Calculated properties

r2SCAN meta-GGA run on Cu2O (Pn-3m), -3% uniaxial strain along [110] (remark: without LO-TO splitting) finished: top zone-centre optical mode = 652 cm⁻¹; vs expt.: unstrained Cu2O (cuprite, Pn-3m): highest zone-centre phonon = 605 cm⁻¹ (single crystal, infrared reflectance with Kramers-Kronig transformation)
r²SCAN+SOC run on rhombohedral Ba-Pt-Au-In compound BaPtAuIn (R3m, no. 160) finished: E_form = -0.7 eV/atom